Simulation summary

Calculations on CuCo5O6 (P3m1) (at 8 GPa) with vdW-DF-C09 yield a net magnetic moment μ of 1.08 Bohr magnetons per atom.
Calculations on SbFeO3 (R3m, No. 160) (+3% [1-100] uniaxial strain) with LAK yield a net magnetic moment μ of 1.00 Bohr magnetons per atom.
Calculations on MnCoB2 (Pmn21, No. 31) with PBEsol yield a net magnetic moment μ of 0.47 Bohr magnetons per atom. In the lab, Co0.5Mn0.5B (alloy, Pnma) shows a saturation moment per atom of 0.4245 μB (VSM).
Calculations on Ti2TaVS8 (Cmm2, No. 35) (biaxial ε∥ = +1%, (100) plane) with PBE yield a net magnetic moment μ of 0.13 Bohr magnetons per atom.
With PBE, we obtain for L12 MnNi3 (Pm-3m) (-0.75% biaxial strain in the (001) plane) a net magnetic moment μ of 1.23 Bohr magnetons per atom. When unstrained MnNi3 (Cu3Au type (L1_2), Pm-3m) is measured, the saturation moment per atom is 1.02 μB.
Calculations on Ba2RuNbO6 (P4/mmm) with vdW-DF2 yield a net magnetic moment μ of 0.11 Bohr magnetons per atom.
Calculations on MoSnS2Se2 (P3m1, No. 156) (using the ZrSnS2Se2 cell parameters) with LAK yield a net magnetic moment μ of 0.33 Bohr magnetons per atom.
With AM05, we obtain for WMoCo2 (Cmmm) (on the lattice of TaMoCo2) a net magnetic moment μ of 0.00 Bohr magnetons per atom.
With LDA, we obtain for Mn2CoO3 (Immm, No. 71) (biaxial ε∥ = -1.6%, (001) plane) a net magnetic moment μ of 1.91 Bohr magnetons per atom.
With PBEsol, we obtain for Zr3Co3Ge2Si (P-6) a net magnetic moment μ of 0.05 Bohr magnetons per atom.
Calculations on Rb2MnTe2 (Ibam, No. 72) (external pressure of 4 GPa) with PBEsol yield a net magnetic moment μ of 1.00 Bohr magnetons per atom.
With SCAN, we obtain for CoFe (Cmmm) a net magnetic moment μ of 2.33 Bohr magnetons per atom. In experiments on CoFe (phase not stated), the saturation moment per atom is 2.4 μB (293 K).
Calculations on CoNiGeSi (Pmm2) with PBE yield a net magnetic moment μ of 0.11 Bohr magnetons per atom.
With LDA, we obtain for Cu4CoPtNi2 (P4mm, No. 99) a net magnetic moment μ of 0.27 Bohr magnetons per atom.
With HSE06, we obtain for Mn2PBr (Cm, No. 8) a net magnetic moment μ of 0.00 Bohr magnetons per atom.
Calculations on Co3Cu (P-6m2, No. 187) with PBEsol yield a net magnetic moment μ of 1.24 Bohr magnetons per atom.